r2SCAN+rVV10 gives the (110) surface of Cs8PdI6 [I4/mmm] a surface energy σ of 0.22 J m⁻².
r2SCAN+rVV10 predicts that Cs3TiF7 [P4/mbm] has an enthalpy of formation of -3.48 eV atom⁻¹.
r²SCAN gives Tb5ZrN6 [C2/m] an elastic modulus (E) of 330 GPa.
r2SCAN+rVV10 gives CsLi2BaPt2 [P4/nmm] a bulk modulus B_0 of 28 GPa.
r2SCANh predicts that Sn7Ge15IrO44(PO4) [P1, No. 1] has an enthalpy of formation of -1.75 eV atom⁻¹.
r2SCAN+rVV10 gives ordered Ga0.25Al0.75GeAsO6 [Cmm2, No. 35] an enthalpy of formation of -2.04 eV atom⁻¹.
r²SCAN predicts that Sc2W5B7 [Cmcm, No. 63] has a modulus of rigidity of 215 GPa and an elastic modulus (E) of 516 GPa.
HSE06 gives PbHf2O5 [P21/c, No. 14] a calculated minimum direct energy gap of 4.02 eV and a calculated band gap in the presence of spin-orbit coupling of 3.84 eV.
rev-vdW-DF2 gives Ta2CTe2 [P-3c1] (species: O2) an energy liberated on incorporation of O2 of 7.56 eV per molecule and a first-step O2 uptake by mass of 1.6 %.
r2SCAN+rVV10 gives CsTbS2 [R-3m, No. 166] a bulk modulus B_0 of 48 GPa.
r²SCAN predicts that Zr4N2H (31-1) [C2/m, No. 12] has a surface energy σ of 1.68 J m⁻².
r²SCAN gives RbMn7Ge2 [Cmcm] an enthalpy of formation of -0.05 eV atom⁻¹.
HSE06 gives LiMg2Al9Sb8Te4 [I222] a calculated band-gap energy of 1.85 eV.
r2SCAN+rVV10 gives Rb2PtP2 [Cmcm, No. 63] a net magnetization of 0.00 Bohr magnetons per atom.
HSE06 predicts that RbKCuVSe4 [C2, No. 5] has a calculated minimum direct energy gap of 1.87 eV.
When KLaTiO4 (P4/nmm) is measured, the band gap is 4.09 eV (powder). HSE06 predicts that Ruddlesden–Popper KLaTiO4 has a calculated band-gap energy of 4.12 eV.
r²SCAN predicts that Li8Hf16N21 (001) [C2/m, No. 12] (slab: large) has a ΔE_CO* (r2SCAN) of -0.42 eV.
r2SCAN+rVV10 predicts that Li2H4TeO6 [P1] has a net magnetization of 0.00 Bohr magnetons per atom.
r²SCAN gives RbAgCuTaS4 [Ama2, No. 40] a bulk modulus B_0 of 19 GPa.
HSE06 gives WS3 [Amm2] a calculated band-gap energy of 1.66 eV.
HSE06 predicts that PbZn11S12 [C2, No. 5] has a calculated band-gap energy of 2.12 eV.
HSE06+D3 predicts that ordered Ga0.5Al0.5Sb [R3m, No. 160] has a net magnetization of 0.00 Bohr magnetons per atom.
r²SCAN predicts that NaSr5Mn6O18 [P63/mcm, No. 193] has a bulk modulus B_0 of 136 GPa.
G₀W₀@r2SCAN predicts that Cs2Ba2SrO4 [P3m1] has a calculated G₀W₀ quasiparticle band gap of 2.95 eV.
r2SCAN+rVV10 gives K2Na4(O2)3 [Pbca] a modulus of rigidity of 25 GPa and an elastic modulus (E) of 64 GPa.
DD-r2SCANH with spin-orbit coupling gives RbCu3Se2 [P-3m1, No. 164] a calculated band-gap energy of 2.71 eV.
HSE06 predicts that alpha-hexaboron monoxide has a calculated minimum direct energy gap of 2.81 eV.
HSE06 gives MgSc4Al6O16 [P2/c, No. 13] a calculated minimum direct energy gap of 6.06 eV.
r2SCAN+rVV10 gives BaLa2PdPt2 [P21/m, No. 11] an E_surf for the lowest-energy termination of the most easily formed face of 0.55 J m⁻² and a work function ϕ of the energetically favoured termination of the easiest-to-form crystal face of 2.63 eV.
r²SCAN predicts that Hf3Ir2ZnSb4 [I-42d] has a modulus of rigidity of 49.4 GPa and an elastic modulus (E) of 132 GPa.
HSE06 predicts that HoCuZn2O4 [P-3m1, No. 164] (remark: 4f levels left out) has a calculated band-gap energy of 2.89 eV.
r2SCANh gives AgRhO3 [P-1, No. 2] (remark: the magnetic order is undecided) a net magnetization of 0.00 Bohr magnetons per atom.